Simulation summary

Crystal	Space group	System	Theory	Remark	Result	measured
trigonal Ga₅Al₃N₃As₅	P3m1	-	PBE	-	DOS near EF (about ±0.4 eV) 0.063 states/eV per atom	-
cubic spinel germanium(IV) nitride	-	-	PBEsol	-	computed largest Eg near the Fermi energy 2.114 eV; computed HOMO-LUMO gap 2.114 eV	-
cubic Cr₂CoAl	F4̄3m	(110) surface, 4.0 Å thick film	MACE-MPA-0 (machine-learned potential)	-	surface energy per unit area 1.97 J m-2	-
orthorhombic Sr₂PdO₃	Immm	(100) surface, 7.2 Å thick film	PET-MAD-S 1.6 (machine-learned potential)	-	surface energy per unit area 1.37 J m-2	-
tetragonal sodium iron arsenide (NaFeAs)	P4/nmm	-	WC	-	maximum local spin moment 2.106 μB	ordered moment 0.17 μB (for Fe)
zinc-blende SiGe	-	(110) surface, hydrogen-terminated film, 11.9 Å thick	PBE	-	ionization potential (IP) 4.51 eV	-
CsI	-	(110) film, about 11 Å thick, with K for the outermost Cs	HSEsol	-	conduction band minimum below the vacuum level 1.94 eV	-
triclinic PdBiSb	P1̄	-	PBE	-	unit cell dimension a 4.231 angstrom; b-axis lattice constant 5.586 angstrom; lattice parameter c 6.806 angstrom; D_calc 9.718 g cm⁻³; ⟨dNN⟩ 2.806 angstrom; shortest nearest-neighbor distance 2.761 angstrom	-
Cs2IrCl6	Fm-3m	-	PBEsol	-	V/N 28.9 A^3/atom	-
CaPd2As2	I4/mmm	(100) surface, 4.3 Å film	PET-OMAD-S (machine-learned potential)	-	surface energy per unit area 0.80 J m-2	-
orthorhombic hafnium digermanide (HfGe₂)	Cmcm	(010) surface, 7.4 Å thick film	PBEsol	-	surface energy per unit area 1.42 J m-2	-
trigonal Cd₂HgS₃	P3m1	-	r2SCAN	-	bulk elastic modulus 60 GPa	-
alpha-SnO	P4/nmm	sheet, 3 layers	PBE+D3(BJ)	-	conduction band minimum below the vacuum level 3.78 eV	SnO (P4/nmm): electron affinity 3.8 eV (printed film about 4 nm thick, UPS)
trigonal Mo₄S₃Se₃Te₂	P3m1	-	optB88-vdW	-	computed HOMO-LUMO gap 0.193 eV	-
monoclinic Pd₂TeSe₃	P2₁	ultrathin sheet, 1 ML	r2SCAN	-	computed band gap 1.46 eV	-
tetragonal RhCuAl₄	I422	(100) surface, 12.0 Å thick film	PBE	-	workfunction 4.03 eV	-
alpha-PbF2	Pnma	Au substituting for Pb, 1 in 8	PBE	-	unit cell dimension a 6.655 angstrom; b-axis lattice constant 3.872 angstrom; lattice parameter c 7.872 angstrom; average bond length at the dopant site (7 nearest neighbors) 2.555 angstrom; change in cell volume per atom -0.002 %	-
orthorhombic tantalum(V) oxide (Ta₂O₅)	Cmmm	(010) surface, 19.5 Å thick film	PBEsol	-	surface energy per unit area 0.74 J m-2	-
α-trisilicon tetranitride	-	substitutional Ga on the Si site (Ga_Si) (site 1 of 2), sublattice concentration 1/12	PBE0	-	computed HOMO-LUMO gap 0.000 eV	-
AuCuAl4	Cmme	-	PBEsol	-	unit cell dimension a 5.156 angstrom; b-axis lattice constant 8.558 angstrom; lattice parameter c 8.673 angstrom; D_calc 6.395 g cm⁻³; ⟨dNN⟩ 2.575 angstrom; shortest nearest-neighbor distance 2.543 angstrom	-
rhombohedral InGaSeTe	R3m	substitutional Si on the Ga site (Si_Ga), 25% Si doping	r²SCAN+D3(BJ)	-	unit cell dimension a 4.046 angstrom; lattice parameter c 25.22 angstrom; average bond length at the dopant site (4 nearest neighbors) 2.646 angstrom; change in cell volume per atom -0.552 %	-
PdNiGe2	Pmc21	(010) surface, 11.9 Å film	LDA	-	⟨dNN⟩ 2.371 angstrom; z_max − z_min of the slab's atomic positions 10.58 angstrom; shortest nearest-neighbor distance 2.317 angstrom	-
PtNiGeSi	Pmc21	-	PW91	doubtful: it includes the strain energy of another functional's geometry	heat of formation -0.43 eV per atom	-
rhombohedral BFO	R3c	-	r2SCAN	-	maximum local spin moment 3.747 μB	ordered moment 3.75 μB (R3c, for Fe)